r2SCAN gives the (101̄0) facet of gallium(III) nitride (5.5 Å film) an electron affinity of 3.66 eV. As measured, it has an electron affinity of 4.06 eV ((10-10) face, scanning tunnelling spectroscopy in vacuum).

SCAN predicts that a substitutional As impurity at the Te site (next to 2 Bi and 1 Sb) in a sheet of BiSbTe₃ (1 in 12) has a calculated widest gap near the Fermi level of 0.843 eV and a calculated gap between filled and empty levels of 0.000 eV.

PET-OMAD-S (machine-learned potential) predicts that a neutral vacancy on the Sb sublattice in CuPt-ordered GaAs₀.₅Sb₀.₅ (28-atom cell, from the pure elements) has a formation energy of 2.06 eV.

r2SCAN predicts that a substitutional C impurity at the B site in TiCrB₄ (P6/mmm) (6.25% C) has a lattice constant a of 3.004 Å, a lattice constant c of 6.283 Å, a mean distance from the doped site to its 3 nearest neighbours of 1.694 Å and a change in volume per atom of -0.247 %.

PBEsol predicts that the (001) facet of ZrTa₂C₃ (I4/mmm) (6.8 Å film) has a work function of 3.64 eV.

PBE predicts that a neutral vacancy on the Si sublattice (site 1 of 2) in ordered Hf₀.₅Zr₀.₅SiO₄ (I4̄m2) (36-atom cell) has a net spin moment of the cell of 4 μB and a largest spin moment on one atom of 0.904 μB.

PBEsol predicts that GeSi₂O₆ (C2) has a lattice constant a of 8.659 Å, a lattice constant b of 4.922 Å and a lattice constant c of 5.505 Å.

PBEsol predicts that the (110) facet of boron nitride (F4̄3m) (12.7 Å film) has a mean distance to the nearest neighbour of 1.531 Å, a distance between the film's outermost nuclei of 11.47 Å and a shortest distance between two atoms of 1.454 Å.

rev-vdW-DF2 predicts that a nanosheet of tin tetrafluoride (I4/mmm) (1 layer) has a calculated band gap of 3.91 eV.

r²SCAN+D4 gives In₄Ga₂Se₅S (Cm) a hole mass (harmonic mean over directions) of 0.239 m_e.

PBE predicts that In2Ga2AlP5 (R3m) has a formation energy of -0.36 eV/atom.

PBE+D3(BJ) predicts that YTaBr2Cl6 (P1) has a calculated band gap of 1.59 eV.

PBEsol predicts that the (010) facet of LiAuAsCl (Pmmn) (7.1 Å film) (remark: doubtful) has a density of states within about 0.2 eV of the Fermi level of 0.291 states/eV per atom.

PET-OMAD-S (machine-learned potential) gives monoclinic molybdenum(IV) telluride (remark: doubtful: it includes the strain energy of another functional's geometry) a formation energy of -0.24 eV/atom. As measured, it has a formation enthalpy of -84 kJ/mol (powder, 298.15 K, quoted from O'Hare and Hope).

LDA gives the (110) surface of orthorhombic tridymite (SiO2) (C2221) (13.2 Å film) (remark: doubtful: it includes the strain energy of another functional's geometry) a surface energy of 1.92 J/m2. In the lab, SiO2 (amorphous, fused silica) shows a mean surface energy of 0.3 J/m² (approximate, solid-vapour).

PBE+rVV10L gives a substitutional Sb impurity at the Si site (next to 2 Ge and 2 Si) in Si₂CGe (Pmm2) (1 in 16) a density of states within about 0.4 eV of the Fermi level of 0.153 states/eV per atom.

r2SCAN gives a sheet of CdCl2 (R-3m) (2 layers) an ionization energy of 8.38 eV.

PBEsol gives the (110) facet of L10 iron platinum (5.7 Å film) a work function of 5.11 eV.

vdW-DF predicts that a (111) film of Co (about 10 Å thick, with Fe for the outermost Co) has a net magnetic moment of 1.92 μB/atom.

r²SCAN+rVV10 gives GeSi2 (P3m1) a formation energy of 0.01 eV/atom.

PBE gives YGaO₃ (R3̄c) a formation energy of -2.65 eV/atom.

LDA gives ordered ZrS₀.₅Se₁.₅ (Cm) (remark: doubtful: it includes the strain energy of another functional's geometry) a formation energy of -1.42 eV/atom.

PW91 predicts that ordered Ga₀.₅Al₀.₅Sb₀.₅As₀.₅ (Cm) (remark: doubtful: it includes the strain energy of another functional's geometry) has a formation energy of -0.30 eV/atom.

PBE gives the (001) facet of yttrium orthotantalate (P2₁/c) (7.5 Å film) a calculated smallest direct gap of 4.158 eV. Measurements on bulk YTaO4 (C2/c) find an optical gap of 5.0 eV (single crystal, absorption edge from Tauc plots of polarized transmittance).